{"compound": "fluorite CdF2", "space_group": "Fm-3m", "system": "under biaxial strain of -3.6% in the (001) plane", "method": "r²SCAN+D4", "V/N [Å³ per atom]": 12.4, "measured": "unstrained CdF2 (Fm-3m): volume = 13.03 Å³/atom (diffraction)"}
{"compound": "Nb4SiW", "space_group": "P4/mcc", "system": "at the lattice parameters of Nb4FeSi", "method": "PBE", "N(E) within ~0.4 eV of EF [states/eV per atom]": 0.957}
{"compound": "Al3O6Ti", "space_group": "R3", "method": "revPBE", "N(E) within ~0.2 eV of EF [states/eV per atom]": 0.425, "spin polarization ratio near the Fermi energy [%]": 100, "largest on-site spin moment [μ_B]": 0.775}
{"compound": "ordered Ge0.4Si0.6", "space_group": "R3m", "system": "under biaxial strain of +2% in the (0001) plane", "method": "LDA", "remark": "doubtful", "electron effective mass m* [m0]": 0.32}
{"compound": "Li2CuS2", "space_group": "P-4m2", "system": "P-4m2 order with 67% unlike pairs", "method": "PET-OMAD-S (machine-learned potential)", "V/N [Å³ per atom]": 16.5}
{"compound": "MoSTe3V", "space_group": "P3m1", "method": "rVV10", "remark": "doubtful", "N(E) within ~0.2 eV of EF [states/eV per atom]": 0.199, "spin polarization ratio near the Fermi energy [%]": -29.65}
{"compound": "AsBiGa2", "space_group": "P3m1", "system": "uniaxial strain ∥ [1-100]: -1%", "method": "SevenNet-0 (machine-learned potential)", "V/N [Å³ per atom]": 28.1}
{"compound": "Ag5Cu2In5", "space_group": "P3m1", "method": "LDA", "calculated E_gap [eV]": 0.00}
{"compound": "GeHf2N4", "space_group": "P21/m", "method": "PET-OMAD-S+D3(BJ) (machine-learned potential)", "enthalpy of formation [eV/atom]": -1.12}
{"compound": "Mn2Ni2N", "space_group": "Cmmm", "method": "PBE", "remark": "doubtful", "spin polarization ratio near the Fermi energy [%]": -25.75}
{"compound": "rock-salt NZr", "system": "under biaxial strain of +1% in the (001) plane", "method": "revPBE+SOC", "N(E) within ~0.2 eV of EF [states/eV per atom]": 0.348, "mean carrier speed at the Fermi energy [10⁵ m/s]": 9.754}
{"compound": "BaCaO6Ti2", "space_group": "I-42m", "system": "under biaxial strain of +2.4% in the (100) plane", "method": "HSE03", "calculated Eg^dir [eV]": 3.204}